Calculated properties

[an independent-particle absorption spectrum (r²SCAN+rVV10, shifted to HSE06's gap)] Ba₁₆GeO₁₇ [#11]: computed blueshift of the optical absorption onset from the electronic band gap = 0.43 eV, refractive-index anisotropy at 589 nm = 0.459, index of refraction at 589 nm = 2.17
[r²SCAN+D4, from the Fermi surface] Bi₃Po₂Te₂ [#166]: mean plasma frequency = 4.17 eV
[r²SCAN+rVV10] Sr₂LaY₂Se₄I₂ [#156]: smallest unscreened plasma frequency for any polarisation direction = 0.17 eV, largest principal value of the plasma frequency tensor = 3.55 eV, ħω_p,a = 3.55 eV, unscreened plasma frequency along b = 3.55 eV, plasma frequency for light polarized along c = 0.17 eV, rms group velocity of electrons at the Fermi energy = 5.27 10⁵ m/s
[r²SCAN] Ba₂Hf₂Si₃O₁₂ [#19]: volume per atom = 14 Å³/atom
[r²SCAN] Al₃Ge [#63], nonmagnetic calculation: volume per atom = 19 Å³/atom
[r²SCAN+U] Ba₆Sr₄Mg₂Ga₂OsTa₂W₃O₃₀ [#71]: elastic modulus (E) = 224 GPa
[PBEsol] Li₅V₄N₈ [#1]: volume per atom = 11 Å³/atom
[isotropic Eliashberg theory in r²SCAN] Ti₃Ru₃AsP₂ [#174]: isotropic Eliashberg Tc = 12.2 K
[HSE06] ZnGeF6 [R-3] (remark: or more): minimum vertical separation between the two lowest conduction bands near the CBM (HSE06) = 3 eV, HSE06 minimum same-k energy spacing from the lowest conduction band to the next near the conduction band minimum (up to 5 eV) = 5.00 eV
[DD-r²SCANH with spin-orbit coupling] Sc₄In₂O₉ [#165]: computed band gap = 6.4 eV
[r²SCAN+rVV10] Sb2Se5 [Ama2]: elastic shear modulus = 7 GPa, elastic modulus (E) = 17 GPa
[r²SCAN] skutterudite Co₂Sn₃Se₃: elastic shear modulus = 61 GPa, elastic modulus (E) = 150 GPa
[r²SCAN+U] Cu₂MgNb₂O₈ [#12]: crystal density = 5.12 g/cm³, energy above the convex hull of competing phases = 134 meV atom⁻¹
[r²SCAN+rVV10] MgAs₂Te₂Se₂ [#62]: lattice thermal conductivity along the a axis at room temperature from the Boltzmann transport equation with r2SCAN = 0.72 W/m·K, lattice thermal conductivity along the b axis at room temperature (BTE, r2SCAN) = 3.43 W/m·K, phonon thermal conductivity along the c axis at room temperature from r2SCAN Boltzmann transport calculations = 0.56 W/m·K, phonon mean free path at 50% cumulative lattice thermal conductivity at room temperature (BTE, r2SCAN) = 14.2 nm, isotope-pure κph at room temperature, averaged over directions (BTE, r2SCAN) = 1.60 W/m·K, 4-phonon to total scattering rate ratio for heat-carrying modes (phonon BTE, r2SCAN, 300 K) = 6.4 %
[Boltzmann equation in PET-MAD, on a structure that the potential relaxed and DFT didn't] Na3AlAs2 [Ibam], temperature: 300: mean lattice thermal conductivity κL at room temperature (BTE, machine learning potential) = 1.19 W/m·K, maximum directional lattice thermal conductivity κ_lat at room temperature (BTE with MLIP force constants) = 1.42 W/m·K, κL along the lowest-κ direction at room temperature (MLIP, BTE) = 1.05 W/m·K, max/min LTC anisotropy at room temperature (MLIP-BTE) = 1.35, isotropic average of κl at room temperature in the absence of isotopic disorder (MLFF-based Boltzmann transport calculation) = 1.19 W/m·K, mean relative phonon linewidth at room temperature (BTE, machine-learning potential) = 6.61 %
[r²SCAN] dolomite CaMg(CO3)2 [R-3]: E_form = -2.3 eV atom⁻¹ [observed: formation enthalpy -2324.5 kJ/mol (dolomite, 298 K)]
[first-order quasi-harmonic phonons in HSE06 (with r²SCAN's k-mesh correction)] calcite-type AlBO3 [R-3c]: HSE06 equilibrium volume at room temperature with phonon contributions = 7.98 Å³/atom, absolute ratio of negative- to positive-Grüneisen mode contributions to thermal expansion at room temperature (HSE06) = 0.00 % [observed: volume 7.91 Å³/atom (diffraction)]
[r²SCAN+rVV10] goethite (iron(III) oxide-hydroxide): incompressibility = 125 GPa [observed: bulk modulus 140.3 GPa (goethite, 298 K, fitted with K' = 4.6, diamond anvil cell XRD)]
[r²SCANh] K₄TaNb₃O₈F₈ [#13] (remark: without LO-TO splitting): ω_max(Γ) = 896 cm^-1
[r²SCAN] Ca₃WN₃ [#63], (010) surface: surface energy = 0.8 J/m^2
[r²SCAN] La₃YO₆ [#148]: electronic contribution to the dielectric constant from r2SCAN = 3.95
[r²SCAN, from the elastic constants] K2SiS4 [P-1]: vL (polycrystal) = 3.91 km s⁻¹, S-wave velocity VS of the polycrystalline aggregate = 2.18 km s⁻¹, Debye temperature θD calculated from elastic constants = 240 K
[r²SCAN] CaMgZn₄Al₄Ge₄ [#156]: elastic shear modulus = 42 GPa, elastic modulus (E) = 104 GPa
[r²SCAN+rVV10] Ag₂InGaTe₄ [#82]: E_form = -0.3 eV atom⁻¹
[r²SCAN] Sc₆HfZr₆TaN₁₆ [#166]: E_form = -1.9 eV atom⁻¹
[r²SCAN with the coupling to phonons] Ba₃Al₂Ge₄ [#157]: Sommerfeld constant γ from r2SCAN = 19.44 mJ/(mol K²)
[r²SCAN] Si3(BO3)4 [I-43d]: volume per atom = 14 Å³/atom
[r²SCAN+rVV10] LiBiSe₂ [#227]: computed band gap = 1.9 eV
[rev-vdW-DF2] Sn₄Ge₄SeS₇ [#4]: E_form = -0.4 eV atom⁻¹
[r²SCAN+DMFT at 600 K with U = 1 eV and J = 0.1 eV] Cu3Rh4O8 [R-3m], u: 1.0, j: 0.1, double counting: following, bands: r2scan, kelvin: 600: relative change in resistivity for a tenfold reduction in the assumed scattering rate = 83 %
[HSE06] CaBiMgSbO₆ [#4]: computed lowest direct bandgap = 4.84 eV, crystal density = 6.64 g/cm³, energy above the convex hull of competing phases = 27 meV atom⁻¹
[r²SCAN] Li₂SnSe₂Cl₂ [#164]: volume per atom = 24 Å³/atom